DFT results

[DFT-PBE] Mn2FeNi (P4/mmm), -0.75% uniaxial strain along [110]: average DOS within approximately ±0.2 eV of the Fermi level = 0.924 states/eV per atom, spin polarization around the Fermi energy = 35.67 %, largest local spin magnetic moment μ_spin = 3.505 Bohr magnetons, energy difference ΔE with respect to the unstrained lattice = 0.518 meV/atom, stress along the uniaxial loading direction (positive for tension) = -1.788 GPa
[DFT-PBE] epsilon-HfH2 (I4/mmm): mean atomic volume = 8.7 Å3/atom; vs expt.: volume 8.79 Å³/atom (diffraction)
[DFT-PBE] Pb2MgMoO6 (Fm-3m): crystal density = 8.111 g/cm^3, average nearest-neighbor distance ⟨dNN⟩ = 2.126 Å, lattice parameter along the a axis = 8.023 Å, minimum nearest-neighbour distance for Pb = 2.838 Å
[DFT-PBEsol] BaSrSb4O12 (P2/m), +2.25% uniaxial strain along [100]: electron effective mass = 0.40 m0
[DFT-PBE] Pb2O3 (P21/c): formation energy per atom = -0.96 eV/atom; vs expt.: formation enthalpy -491.7 kJ/mol, or -1.019 eV/atom (298 K)
[DFT-PBEsol] ZrFe4Al8 (I4/mmm), spins alternating (110) planes: magnetic moment = 0.00 Bohr magnetons per atom
[DFT-PBEsol] InGaNAs (Pmm2): average DOS within approximately ±0.2 eV of the Fermi level = 0.238 states/eV per atom, mean carrier speed at the Fermi energy = 5.247 10⁵ m/s
[DFT-PBEsol] Ge2V2Te5 (P-3m1), P-3m1 order with 29% unlike pairs (remark: doubtful): average DOS within approximately ±0.4 eV of the Fermi level = 0.704 states/eV per atom, spin polarization around the Fermi energy = 91.78 %
[PW91] PdTa2S5Se, two-dimensional crystal, +2% uniaxial strain along a shortest lattice vector: average DOS within approximately ±0.2 eV of the Fermi level = 0.161 states/eV per atom
[MACE-MPA-0 (machine-learned potential)] CdSiO3 (C2/c), at 2 GPa: ΔH relative to Pmn21 = -216.0 meV/atom
[DFT (LDA)] BN (P-6m2) (remark: without LO-TO splitting): top zone-centre optical mode = 1393 cm-1; vs expt.: BN (hexagonal layered (h-BN), P63/mmc): highest zone-centre phonon 1365 cm⁻¹ (powder, Raman spectroscopy)
[vdW-DF-cx] Hf3Ta3BC5 (Cm): average DOS within approximately ±0.4 eV of the Fermi level = 0.268 states/eV per atom
[vdW-DF-C09] ordered Mg0.5Hg0.5Se (R3m), +0.8% biaxial strain in the (0001) plane: energy difference ΔE with respect to the unstrained lattice = 0.902 meV/atom, mean in-plane stress σ∥ (positive = tensile) = 0.625 GPa
[DFT-PBE] GeSb2Te4, two-dimensional crystal, -1% biaxial strain in its plane: calculated electronic band gap = 0.40 eV
[rev-vdW-DF2] BrF3 (Cmc21), +2% uniaxial strain along [001]: harmonic mean of the directional hole effective masses = 1.857 m0, energy difference ΔE with respect to the unstrained lattice = 0.550 meV/atom, stress along the uniaxial loading direction (positive for tension) = 0.501 GPa
[DFT-PBE] Nb2CN (P4/mmm): product of resistivity and electron mean free path, averaged over directions = 5.856 10⁻¹⁶ Ω m², ρλ figure of merit for basal-plane transport = 5.926 10⁻¹⁶ Ω m², c-axis resistivity–mean free path product = 5.721 10⁻¹⁶ Ω m², isotropic Poisson ratio (VRH) = 0.257, longitudinal acoustic velocity (polycrystalline average) = 8.241 km/s, shear sound speed (polycrystalline) = 4.714 km/s
[SevenNet-0 (machine-learned potential)] TiVO4 (C2/c): G_VRH = 52.37 GPa, Hill Young's modulus EH = 143.2 GPa, highest phonon frequency at q = 0 for the cell used in the calculation = 706.4 cm-1, energy relative to the ordered Pmn21 structure = 2.810 meV/atom, isotropic Poisson ratio (VRH) = 0.367, longitudinal acoustic velocity (polycrystalline average) = 7.651 km/s
[DFT-HSE06] VReS4, two-dimensional crystal, +3% uniaxial strain along a shortest lattice vector: E_vac − E_CBM = 4.63 eV
[PET-MAD-S 1.6 (machine-learned potential)] Cu2SnS3 (Cc), -3% biaxial strain in the (001) plane, other dimensions held: energy difference ΔE with respect to the unstrained lattice = 20.48 meV/atom, mean in-plane stress σ∥ (positive = tensile) = -5.810 GPa
[GW (G0W0 from PBE)] zinc-blende GaN (F-43m): calculated smallest direct gap = 2.589 eV; vs expt.: band gap 3.28 eV (zinc blende, direct)
[DFT-PBEsol] ZrWC2 (P-6m2): mean atomic volume = 11.5 Å3/atom
[MACE-MPA-0 (machine-learned potential)] Hg2SSe (P3m1) (remark: without LO-TO splitting): top zone-centre optical mode = 219 cm-1
[DFT-r2SCAN] SnAlAsSe (P4/mmm): average DOS within approximately ±0.2 eV of the Fermi level = 0.232 states/eV per atom, mean carrier speed at the Fermi energy = 10.36 10⁵ m/s
[revTPSS] MgZnO2 (R-3m): calculated electronic band gap = 2.39 eV; vs expt.: Mg0.5Zn0.5O (alloy): band gap 4.5 eV (film)